{"compound": "monoclinic MgPb2SnS4", "space_group": "C2/m, monoclinic", "method": "HISS+SOC", "computed bandgap [eV]": 0.65}
{"compound": "orthorhombic NiCuAl", "space_group": "Amm2, orthorhombic", "system": "fixed NiCuGa cell", "method": "DFT (PBEsol)", "computed bandgap [eV]": 0.00}
{"compound": "orthorhombic CsH2SI", "space_group": "Pmma, orthorhombic", "system": "fixed RbH2SI cell", "method": "HSE06 hybrid DFT", "computed bandgap [eV]": 5.01}
{"compound": "MgZrIrGa", "space_group": "F-43m", "method": "HSE06 hybrid DFT", "computed bandgap [eV]": 1.45}
{"compound": "ilmenite-type zinc metasilicate", "space_group": "R-3, rhombohedral", "method": "HSE03", "computed bandgap [eV]": 5.65}
{"compound": "cubic CaCdAl4", "space_group": "F-43m, cubic", "method": "WC", "computed bandgap [eV]": 0.00}
{"compound": "rhombohedral InGeTe", "space_group": "R-3m, rhombohedral", "method": "r2SCAN meta-GGA", "computed bandgap [eV]": 0.00}
{"compound": "hexagonal Zn2InN", "space_group": "P6_3/mmc, hexagonal", "system": "fixed Mg2InN cell", "method": "HSE06 hybrid DFT", "computed bandgap [eV]": 0.00}
{"compound": "Pt2IrSi3", "space_group": "P4/mmm", "method": "HSE06 hybrid DFT", "computed bandgap [eV]": 0.00}
{"compound": "hexagonal V2CSn", "space_group": "P6_3/mmc, hexagonal", "system": "fixed V2CGe cell", "method": "HSE06 hybrid DFT", "computed bandgap [eV]": 0.00}
{"compound": "CdZn3S2Se2", "space_group": "P3m1", "method": "LAK", "computed bandgap [eV]": 2.06}
{"compound": "tetragonal MgScNO", "space_group": "P4/mmm, tetragonal", "system": "at 5 GPa", "method": "HSEsol", "computed bandgap [eV]": 1.84}
{"compound": "hexagonal Sc2N", "space_group": "P6_3mc, hexagonal", "method": "mBEEF", "computed bandgap [eV]": 0.00}
{"compound": "hexagonal Zr4AsC2S", "space_group": "P-6m2, hexagonal", "system": "fixed Zr4AsN2S cell", "method": "HSEsol", "computed bandgap [eV]": 0.00}
{"compound": "rhombohedral In2AsSb", "space_group": "R-3m, rhombohedral", "method": "SOGGA11", "computed bandgap [eV]": 0.00, "lab value": "InAs0.50Sb0.50 (alloy, zinc blende, F-43m): band gap 0.11 eV (film, 5 K, magneto-infrared transmission)"}
{"compound": "monoclinic MnCoP4", "space_group": "P2/m, monoclinic", "method": "HSE06 hybrid DFT", "computed bandgap [eV]": 0.00}